Computed values

[DFT-PBE] (101̄0) MgCdSe₂ surface (P6₃mc, No. 186), 3.7 Å thick layer: IP = 5.85 eV
[PBE+D3(BJ)] YCl (R-3m), sheet, 2 layers: total DOS at the Fermi energy = 2.061 states/eV per atom
[DFT-PBE] cubic potassium antimonide (remark: doubtful: it includes the strain energy of another functional's geometry): formation energy per atom = -0.37 eV per atom; vs experiment: K3Sb (P63/mmc): formation enthalpy = -180 kJ/mol (298 K, thermochemical tables)
[DFT-PBE] Hf3ZrO8 (P21): harmonic mean of the directional hole effective masses = 3.043 m₀
[DFT-PBE] Suzuki-type Li₆VCl₈, Va_{Li}⁰ defect, 30-atom supercell: M_tot per cell = 5 Bohr magnetons, maximum atom-resolved spin moment = 2.642 Bohr magnetons
[DFT-r2SCAN] PtPd₂Ni₃Si₃ (Amm2, No. 38), Pt_{Si}⁰ defect (next to 6 Ni, 2 Pd and 1 Pt), 36-atom supercell: DOS within ~0.4 eV of E_F = 0.368 states/eV per atom
[DFT-PBEsol] (101̄0) Mn₃FeTe₄ surface (P3̄m1, No. 164), 10.6 Å thick layer: surface energy = 0.67 J/m2
[DFT-PBE] (001) B20 manganese monosilicide surface (P2₁3, No. 198), 9.1 Å thick layer: DOS within ~0.2 eV of E_F = 0.553 states/eV per atom, near-E_F spin polarization = -35.19 %, maximum atom-resolved spin moment = 2.668 Bohr magnetons
[DFT-PBE] (110) tetragonal lanthanum dicarbide surface (I4/mmm, No. 139), 5.6 Å thick layer: mean NN distance = 1.746 Å, film thickness (nucleus to nucleus) = 2.793 Å, closest atom–atom distance = 1.299 Å
[DFT-PBEsol] MgTiO₃ (magnesium titanate) (R32, No. 155): conduction-band effective mass = 2.09 m₀
[DFT-PBE] Co₄Cu₃Al₇ (P3m1, No. 156): a-axis lattice constant = 2.749 Å, lattice parameter c = 28.25 Å
[DFT-PBEsol] TaNbN₂ (P6̄m2, No. 187), Hᵢ⁰ defect, 36-atom supercell: largest atomic shift in the host crystal = 0.060 Å
[PBE+D3(BJ)] (110) Heusler LuCu₂In surface (Fm3̄m, No. 225), 7.0 Å thick layer: WF = 3.90 eV
[DFT-PBE] (001) ZnPt surface (P2₁3, No. 198), 7.3 Å thick layer (remark: doubtful: it includes the strain energy of another functional's geometry): surface energy = 1.26 J/m2
[DFT-PBE] Au₃Bi₃In₂Sn (P3m1, No. 156): average volume per atom = 27.4 Å³ per atom
[DFT-HSE06] ScBi₂SbTe₆ (Cm, No. 8): theoretical direct gap E_g,dir = 1.096 eV
[DFT-r2SCAN] orthorhombic calcium hydride, Fᵢ⁰ defect, 24-atom supercell: theoretical widest gap in the density of states around E_F = 1.940 eV, theoretical energy separation between the highest filled and lowest empty states = 0.569 eV
[DFT-PBE] GeSc₂SeTe₃ (Imm2, No. 44): average volume per atom = 28.1 Å³ per atom
[DFT-PBEsol] Ag4AlGa3Se4Te4 (C2): crystal density = 5.752 g/cm^3, mean NN distance = 2.530 Å, a-axis lattice constant = 8.636 Å, lattice parameter b = 11.56 Å, lattice parameter c = 8.644 Å, conventional unit-cell parameter β = 91.48 degrees
[DFT-r2SCAN] (010) Al₃NPSb surface (Cm, No. 8), 5.4 Å thick layer: IP = 5.18 eV
[DFT-r2SCAN] WMo₃N₄ (P3̄m1, No. 164), Vac_{Mo}⁰ defect (site 2 of 2), supercell size: 32 atoms, reference: pure elements (remark: doubtful: it includes the strain energy of another functional's geometry): defect formation energy = 0.00 eV
[DFT-PBE] GdErV₂O₈ (I4̄m2, No. 119): crystal density = 5.568 g/cm^3, mean NN distance = 1.823 Å, a-axis lattice constant = 7.227 Å, lattice parameter c = 6.330 Å, average distance d_avg from Er to the 8 nearest atoms = 2.387 Å, average distance d_avg from Gd to the 8 nearest atoms = 2.408 Å
[DFT-PBEsol] α-silicon nitride (P31c, No. 159), C_{N} defect (site 1 of 4), substitution level 1/16: ΔE_sub = 3.87 eV
[PET-OMAD-S (machine-learned potential)] Au₃In₃Sb₂ (Pmm2, No. 25): formation energy per atom = -0.04 eV per atom